First-principles data

* fluorite-type germanium dioxide: rigid-ion Morse (force field) volume 8.9 A^3/atom [measured: GeO2 (P42/mnm): volume 9.22 Å³/atom (diffraction)]